DFT results

crystal, symmetry, theory, result, experiment
PtK2FrO2, Pnnm, r2SCAN, electron effective mass 6.70 electron masses, -
Rh6YCaB4, Pmmm, r2SCAN, "electrons per atom (filled shells, Y 4d) 2.0; band centre from the Fermi level (filled shells, Y 4d) -2.88 eV; electrons per atom (filled shells, Rh 4d) 8.2; band centre from the Fermi level (filled shells, Rh 4d) -3.50 eV; electrons per atom (filled shells, B 2p) 2.4; band centre from the Fermi level (filled shells, B 2p) -4.63 eV", -
Nb3Se5Cl7, P21/m, r2SCAN+rVV10, volume 24.9 Å³ per atom, volume = 24.81 Å³/atom (diffraction)
Sn2AgMgLa, I-4m2, r2SCAN, interband ε2 (3 eV) 14; interband ε2 (5 eV) 7.3, -
PaTiCl6, C2/m, r2SCAN+U+rVV10 shifted to the HSE06 gap, refractive index at 589 nm (along b) 1.85; refractive index at 589 nm (at 36° from c) 1.98; refractive index at 589 nm (at 53° from a) 2.14, -
Pt9Fe2Sc, P4/mmm, r2SCAN, bulk modulus 238 GPa, -
HfPd, Cmcm, r2SCAN, states at the Fermi level per eV per atom of its element (Hf 5d) 0.76; states at the Fermi level per eV per atom of its element (Pd 4d) 0.11, -
La2LiCsS4, Cmcm, HSE06, theoretical least direct gap 2.89 eV; theoretical band gap with spin-orbit coupling 2.84 eV, -
TiZn2F8, C2/m, r2SCAN, shear modulus 28.5 GPa; Young's modulus 76.2 GPa; Poisson ratio 0.34; density 4.24 g/cm³; hydrostatic bulk modulus 73.6 GPa; universal anisotropy index 2.5, -
SnLa4As2Te, P2/m, r2SCAN+rVV10, interband ε2 (3 eV) 8.3; interband ε2 (5 eV) 8.2, -
Ni2CeSi2, I4/mmm, r2SCAN, log moment slope with log volume 4.17; hydrostatic bulk modulus 135 GPa, -
titanium(III) phosphate, C2/c, r2SCAN+U, nearest neighbours (P–O) 1.51 Å; nearest neighbours (Ti–O) 1.94 Å, -
PbK2Te3O12, R-3m, r2SCAN + spin-orbit coupling, valence spin splitting 0.00 meV; valence spin splitting coefficient α 0.00 eV Å; conduction spin splitting 0.00 meV; conduction spin splitting coefficient α 0.00 eV Å, -
Zn2NiHf, Cmcm, r2SCAN, absorption of a small sphere in water (400 to 700 nm) 18 μm²/μm³; absorption of a small sphere in water (700 to 1350 nm) 5.0 μm²/μm³, -
Sr2AgF8, Immm, r2SCAN, distance to the next valence band of its spin 0.02 eV, -
Ni2TiHf2, Immm, r2SCAN, states at Fermi level with spin-orbit coupling 0.96 per eV per atom; cohesive energy with spin-orbit coupling 5.50 eV/atom, -